Within SevenNet-l3i5 (machine-learned potential), ordered AlP0.5As0.5 (space group No. 115) is found to have a volume of 22.0 Å³/atom.
Within DFT (PBE), Mn23B3C3 (space group No. 160) is found to have a net moment of 0.49 μB/atom.
vacancy-ordered double perovskite Cs2PtI6 (+1.6% (111) biaxial strain) was studied in DFT-LDA, where its volume equals 36.5 Å³/atom. When unstrained Cs2PtI6 (Fm-3m) is measured, the volume is 38.59 Å³/atom (diffraction).
Within PBE0@PBE, barium zirconium tin oxide (Ba4Zr3SnO12) (space group No. 123) (+2% (001) biaxial strain) is found to have a calculated smallest direct gap of 5.284 eV.
Within SevenNet-l3i5 (machine-learned potential), Cs4AgF5 (space group C2/m) is found to have an energy of formation of -2.33 eV/atom.
Within DFT (PBEsol), Y2GeSiO7 (space group Cm) (remark: doubtful) is found to have a hole mass (harmonic mean over directions) of 2.988 m_e.
Within DFT (PBEsol), a free-standing 2D crystal of vanadium tin sulfide (VSnS4) (biaxial strain ε∥ = +0.75%) is found to have a mean distance to the nearest neighbour of 2.400 Å, a height between the outermost atoms of 2.841 Å, a shortest distance from S to its first shell of neighbours of 2.357 Å and a longest distance from S to its first shell of neighbours of 2.591 Å.
ordered GaP0.75As0.25 (space group No. 8) (under uniaxial strain of +1.5% in the [010] direction) was studied in SCAN, where its hole mass (harmonic mean over directions) equals 0.203 m_e.